DFT results

* orthorhombic Al$_4$P$_2$AsSb (Pmm2, No. 25), at p = 2 GPa: LDA+SOC theoretical lowest direct band-gap energy E$_{dir}$ 0.497 eV
* SnSiO4 (C2), +2% uniaxial strain along [100]: HSE06@PBE theoretical lowest direct band-gap energy E$_{dir}$ 4.666 eV
* Ge5Si (Imm2), +0.75% biaxial strain in the (001) plane: mBJ theoretical lowest direct band-gap energy E$_{dir}$ 1.242 eV
* HfPtS2Se2 (Pm), -2% uniaxial strain along [010]: HSE06@PBE theoretical lowest direct band-gap energy E$_{dir}$ 1.166 eV
* WZ indium(III) phosphide: PW91 theoretical lowest direct band-gap energy E$_{dir}$ 0.484 eV; vs expt.: InP (P63mc): band gap = 1.42 eV (nanostructure, 300 K, photoluminescence)
* Mg5ZnO6 (P2/m): HSE06@PBE theoretical lowest direct band-gap energy E$_{dir}$ 5.431 eV
* Zn2SSe (P3m1), -1.6% biaxial strain in the (0001) plane: DFT-HSE06 theoretical lowest direct band-gap energy E$_{dir}$ 2.618 eV
* Re$_2$Se$_3$S, ultrathin sheet, under an in-plane biaxial strain of +0.75%: DFT-PBEsol theoretical lowest direct band-gap energy E$_{dir}$ 1.376 eV
* tetragonal CdHgBr$_2$I$_2$ (P$\bar{4}$m2, No. 115), uniaxial strain ε = -1% along [110]: optB88-vdW theoretical lowest direct band-gap energy E$_{dir}$ 1.111 eV
* trigonal W$_2$Mo$_2$S$_5$Se$_3$ (P3m1, No. 156): SCAN theoretical lowest direct band-gap energy E$_{dir}$ 1.149 eV
* Li8PbO6 (R-3): PBE+D3(BJ) theoretical lowest direct band-gap energy E$_{dir}$ 2.698 eV
* tetragonal SbSi$_2$TaO$_8$ (I$\bar{4}$m2, No. 119): HSE06@PBE theoretical lowest direct band-gap energy E$_{dir}$ 2.304 eV
* In4GaAlP6 (Cm), -3% uniaxial strain along [100]: DFT-HSE06 theoretical lowest direct band-gap energy E$_{dir}$ 1.925 eV
* monoclinic WMo$_3$O$_{12}$ (Pm, No. 6), +1.5% strain along [100], no Poisson relaxation: vdW-DF-cx theoretical lowest direct band-gap energy E$_{dir}$ 2.456 eV
* PbI2, sheet: HSE06@PBE theoretical lowest direct band-gap energy E$_{dir}$ 3.544 eV
* HfO2 (P42/nmc): DFT (LDA) theoretical lowest direct band-gap energy E$_{dir}$ 4.635 eV; vs expt.: HfO2 (phase not stated): smallest direct gap = 5.9 eV
* hexagonal Al$_2$BN$_3$ (P6$_3$mc, No. 186), at p = 12 GPa: HSE06@PBE theoretical lowest direct band-gap energy E$_{dir}$ 6.500 eV
* beta-silicon nitride, -2.4% (0001) biaxial strain: DFT-PBE theoretical lowest direct band-gap energy E$_{dir}$ 4.081 eV; vs expt.: unstrained Si3N4 (c (cubic), Fd-3m): band gap = 4.8 eV
* WMoS$_2$Te$_2$, ultrathin sheet, under an in-plane biaxial strain of +1.2%: DFT-PBEsol theoretical lowest direct band-gap energy E$_{dir}$ 1.302 eV
* trigonal Al$_3$P$_2$As (P3m1, No. 156), -3.6% (0001) biaxial strain: HSE06@PBE theoretical lowest direct band-gap energy E$_{dir}$ 3.009 eV
* rhombohedral zinc germanium nitride (R3m, No. 160), +1.6% (0001) biaxial strain: PBEsol0 theoretical lowest direct band-gap energy E$_{dir}$ 1.102 eV; vs expt.: unstrained ZnGeN2 (Pna21): band gap = 3.2 eV
* tetragonal PbCdO$_2$ (P4/nmm, No. 129): DFT-PBE theoretical lowest direct band-gap energy E$_{dir}$ 1.658 eV
* trigonal scandium aluminate (P3m1, No. 156), at p = 10 GPa: GW (G0W0 from PBE) theoretical lowest direct band-gap energy E$_{dir}$ 5.758 eV
* wurtzite zinc(II) selenide (P6$_3$mc, No. 186): DFT-PBE theoretical lowest direct band-gap energy E$_{dir}$ 1.119 eV; vs expt.: band gap = 2.8 eV (wurtzite, 300 K, direct)
* orthorhombic Sn$_2$Si$_5$Ge$_7$ (Imm2, No. 44), Imm2 configuration, 48% heteroatomic pairs: B3LYP theoretical lowest direct band-gap energy E$_{dir}$ 1.501 eV
* rhombohedral CaPbF$_4$ (R$\bar{3}$m, No. 166), +2% (0001) biaxial strain: GW (G0W0 from PBE) theoretical lowest direct band-gap energy E$_{dir}$ 7.369 eV
* orthorhombic Cs$_2$Au$_2$I$_3$Cl$_3$ (Fmm2, No. 42): HSE06@PBE theoretical lowest direct band-gap energy E$_{dir}$ 1.069 eV
* cubic SrTiO3 (Pm-3m), +0.5% biaxial strain in the (001) plane: DFT-PBE theoretical lowest direct band-gap energy E$_{dir}$ 2.151 eV; vs expt.: unstrained SrTiO3 (cubic perovskite, Pm-3m): smallest direct gap = 3.75 eV (Γ-Γ)
* PbZn3Se2Te2 (Cm): DFT-PBE theoretical lowest direct band-gap energy E$_{dir}$ 1.304 eV
* table salt: PBE+D3(BJ) theoretical lowest direct band-gap energy E$_{dir}$ 5.202 eV; vs expt.: band gap = 8.8 eV (cubic)
* rhombohedral AlSc$_3$O$_6$ (R3, No. 146), uniaxial strain ε = +3% along [0001]: DFT-HSE06 theoretical lowest direct band-gap energy E$_{dir}$ 6.314 eV
* Sb$_2$STe$_2$, ultrathin sheet: PBE+D2 theoretical lowest direct band-gap energy E$_{dir}$ 0.894 eV